compound  space group  system  functional  remark  result  measured
monoclinic CdSSe2Zn2  Cm, no. 8  uniaxially strained by -0.5% along [100]  PBE  -  lattice constant a 13.50 Å; lattice constant b 4.067 Å; lattice constant c 5.805 Å; density 4.977 g/cm³; mean distance to the nearest neighbour 2.438 Å; shortest distance from Cd to its first shell of neighbours 2.564 Å  -
SnGe  F-43m  -  MACE-MPA-0 (machine-learned potential)  -  energy relative to the Imm2 structure -33.37 meV/atom  -
rhombohedral HgO6Sn2Zn  R3, no. 146  under biaxial strain of +2.4% in the (0001) plane, other dimensions fixed  HSE06@PBE  -  computed smallest direct gap 1.819 eV  -
orthorhombic O2Zr  Pbcn, no. 60  -  rigid-ion Morse (force field)  -  volume 12.7 Å³/atom  O2Zr (P21/c): volume = 11.70 Å³/atom (diffraction)
kalininite (Cr2S4Zn)  -  uniaxially strained by -0.5% along [001]  PBE  without LO-TO splitting  highest zone-center phonon frequency 367 cm-1  -
monoclinic Sc2Se2Te2Zn  C2, no. 5  -  PBE  -  volume 32.1 Å³/atom  -
orthorhombic ordered Ta0.125Nb0.875P  Fmm2, no. 42  -  PBEsol  -  formation energy -1.08 eV/atom  -
trigonal S2Se2TiW  P3m1, no. 156  -  rev-vdW-DF2  -  formation energy -0.89 eV/atom  -
MgCd2ZnSe4  Pm  -  PBE  -  mean electron effective mass 0.10 m_e  -
Nb2O5  Pmmn  +2% uniaxial strain along [001]  r2SCAN+rVV10  -  energy relative to the unstrained cell 3.423 meV/atom; uniaxial stress, positive in tension 3.679 GPa  -
SnSi3  P-4m2  -  LDA  -  volume 22.8 Å³/atom  -
monoclinic Ge2O8PbSi  P2, no. 3  -  PBE  doubtful  mean electronic relative permittivity 5.660; long-wavelength refractive index (mean over directions) 2.379  -
hexagonal HfMoN2  P-6m2, no. 187  -  revPBE  doubtful: it includes the strain energy of another functional's geometry  formation energy -0.85 eV/atom  -
BaMnAsCl  Cm  -  HSE06  -  largest spin moment on one atom 4.411 μB  -
monoclinic Li2NbO6Ta  C2, no. 5  uniaxially strained by +3.6% along [010]  PBEsol  -  hole mass (harmonic mean over directions) 1.432 m_e; energy relative to the unstrained cell 7.394 meV/atom; uniaxial stress, positive in tension 5.970 GPa  -
bcc Pt  -  -  GFN1-xTB (tight binding)  -  volume 17.2 Å³/atom  Pt (Fm-3m): volume = 15.08 Å³/atom (diffraction)